Calculated properties

Crystal & Symmetry & System & Theory & Remark & Result & experiment \\
\hline
Fe$_{5}$Ni & P$\bar{6}$m2, #187 & using the Ru$_{5}$Ni cell parameters & PBEsol & - & density of states within about 0.2 eV of the Fermi energy 1.463 states/eV per atom; degree of spin polarisation around E$_{F}$ -75.90 %; maximum local spin moment 2.730 μB & - \\
NiAs-type CrSb & P63/mmc & - & PBEsol & - & density of states within about 0.2 eV of the Fermi energy 0.570 states/eV per atom; degree of spin polarisation around E$_{F}$ 30.27 %; maximum local spin moment 2.645 μB & ordered moment = 2.8 μB (NiAs type, for Cr, neutron diffraction) \\
Sc$_{3}$LaC & Pm$\bar{3}$m, #221 & - & PBE & - & density of states within about 0.2 eV of the Fermi energy 1.282 states/eV per atom & - \\
R8 Sn & - & - & PBEsol & - & density of states within about 0.2 eV of the Fermi energy 0.207 states/eV per atom; E − E(diamond structure) 41.97 meV per atom & - \\
1T-PtTe$_{2}$ & - & - & PBE+D3(BJ) & - & density of states within about 0.2 eV of the Fermi energy 0.421 states/eV per atom; orientationally averaged unscreened plasma frequency 4.995 eV; bare in-plane plasma frequency ω$_{p}$,ab 5.210 eV; free-carrier plasma energy in the c direction 4.534 eV; orientationally averaged ρλ figure of merit 15.38 10⁻¹⁶ Ω m²; in-plane ρ$_{0}$ × λ (⊥ c) 14.67 10⁻¹⁶ Ω m² & plasma energy = 3.43 eV (in the basal plane, at 10 K, from infrared reflectivity, on a single crystal), plasma energy = 3.43 eV (in the basal plane, 10 K, Drude-Lorentz fit to infrared conductivity) \\
SiC & P-6m2 & - & r2SCAN+D4 & - & density of states within about 0.2 eV of the Fermi energy 0.258 states/eV per atom; avg. Fermi velocity v$_{F}$ 11.43 10⁵ m/s; total energy with respect to the P63mc structure 1467 meV per atom & - \\
MgLaTl & P-62m & +1.6% uniaxial strain along [11-20], other dimensions held & PBEsol & doubtful & density of states within about 0.2 eV of the Fermi energy 0.273 states/eV per atom & - \\
Zr$_{2}$HfCN$_{2}$ & I4/mmm, #139 & using the Ti$_{2}$HfCN$_{2}$ cell parameters & PBE & - & density of states within about 0.2 eV of the Fermi energy 0.235 states/eV per atom & - \\
PtCo$_{2}$Ni & P3m1, #156 & - & PW91 & - & density of states within about 0.2 eV of the Fermi energy 0.902 states/eV per atom; avg. Fermi velocity v$_{F}$ 3.513 10⁵ m/s; degree of spin polarisation around E$_{F}$ -62.27 %; maximum local spin moment 1.797 μB & - \\
TiTaCo2 & P4/mmm & - & r2SCAN+rVV10 & - & density of states within about 0.2 eV of the Fermi energy 0.757 states/eV per atom; avg. Fermi velocity v$_{F}$ 2.854 10⁵ m/s & - \\
WSnTe$_{4}$ & P$\bar{6}$m2, #187 & - & rev-vdW-DF2 & - & density of states within about 0.2 eV of the Fermi energy 0.368 states/eV per atom & - \\
ZrN & F-43m & - & PBE & - & density of states within about 0.2 eV of the Fermi energy 0.354 states/eV per atom; avg. Fermi velocity v$_{F}$ 6.603 10⁵ m/s & - \\
Ni2InSn & Fm-3m & +2% biaxial strain in the (001) plane & PBE & - & density of states within about 0.2 eV of the Fermi energy 0.348 states/eV per atom; avg. Fermi velocity v$_{F}$ 7.455 10⁵ m/s; E$_{strained}$ − E$_{unstrained}$ 3.929 meV per atom; average of the two in-plane principal stresses (tension taken as positive) 2.208 GPa & - \\
B20 MnSi & P213 & +1% uniaxial strain along [110] & AM05 & - & density of states within about 0.2 eV of the Fermi energy 0.747 states/eV per atom; degree of spin polarisation around E$_{F}$ -34.22 %; maximum local spin moment 0.912 μB & unstrained MnSi (cubic B20, P213): ordered moment = 0.4 μB (for Mn, 0 K) \\
HfTa$_{4}$N$_{5}$ & I4/mmm, #139 & at a pressure of 3 GPa & PW91 & - & density of states within about 0.2 eV of the Fermi energy 0.330 states/eV per atom & - \\
Ge$_{2}$SiC & P$\bar{4}$m2, #115 & - & PBE & - & density of states within about 0.2 eV of the Fermi energy 0.067 states/eV per atom & - \\